Computed values

Ca$_4$Pd$_2$Au (space group R-3m) by r2SCAN-L (remark: doubtful: it includes the strain energy of another functional's geometry) → enthalpy of formation -0.62 eV per atom
CaTlInPbCl$_6$ (space group R3) by r²SCAN → average volume per atom 31.9 Å³ per atom
La$_4$PSbAs$_2$ (space group Cmmm), -2.25% (001) biaxial strain by CHGNet 0.3.0 (machine-learned potential) → energy relative to the unstrained structure 5.956 meV atom⁻¹, mean biaxial stress (tension positive) -1.400 GPa
AgPdSn (space group F-43m), cell parameters taken from AgAuSn by LDA → bulk modulus B 74 GPa
Sb$_4$Se$_2$S$_3$ (space group C2/c) by r2SCAN-L (remark: doubtful) → extinction coefficient at 589 nm 1.404
VZrInAl (space group P4mm) by r²SCAN (remark: doubtful) → Fermi-surface average of v$_F$ 3.284 10⁵ m/s
SrCuMnGe$_2$ (space group I-4m2), under uniaxial strain of +2% in the [001] direction by PBEsol+DMFT → largest long-lived d-shell local moment in the paramagnetic state 3.138 μ_B, maximum instantaneous local moment of a d shell 3.370 μ_B
stibivanite (Sb$_2$VO$_5$) (space group C2/c), (001)-layered antiferromagnetic order by vdW-DF → average volume per atom 16.6 Å³ per atom [experiment: Sb2VO5 (C2/c): volume = 14.76 Å³/atom (diffraction)]
ZnSiP2 (space group Pna21), +1.5% uniaxial strain along [100] by r2SCANh → calculated minimum direct band gap 2.497 eV, median ħω of optical transitions 5.426 eV [experiment: unstrained ZnSiP2 (I-42d): smallest direct gap = 2.96 eV (298 K)]
CsInVCl$_6$ (space group P312), moments alternating up-down-up-down by LDA+U → net magnetic moment μ 0.00 Bohr magnetons per atom
C$_{12}$H$_{10}$CuN$_{12}$ (space group P-1), +0.75% (001) biaxial strain by r2SCAN+D3(BJ) → average volume per atom 10.5 Å³ per atom [experiment: unstrained C12H10CuN12 (P-1): volume = 10.92 Å³/atom (293 K, diffraction)]
PbSn$_4$ZnSe$_6$ (space group P2/m) by r²SCAN → a-axis length 7.339 Å, b lattice parameter 4.258 Å, c-axis length 10.25 Å, density 6.334 g/cm³, ⟨d$_{NN}$⟩ 2.795 Å, conventional unit-cell parameter β 91.23 degrees